Dy3Ni7B2 (P63/mmc): theory against experiment

Volume: calculated: DFT-r2SCAN 12.95 Å³/atom; DFT-PBE 13.23 Å³/atom | experiment: 13.33 Å³/atom (diffraction)
Lattice constant a: calculated: DFT-PBE 5.068 Å | experiment: 5.078 Å (298 K); 5.08 Å (298 K)
Lattice constant c: calculated: DFT-PBE 14.27 Å | experiment: 14.315 Å (298 K); 14.331 Å (298 K)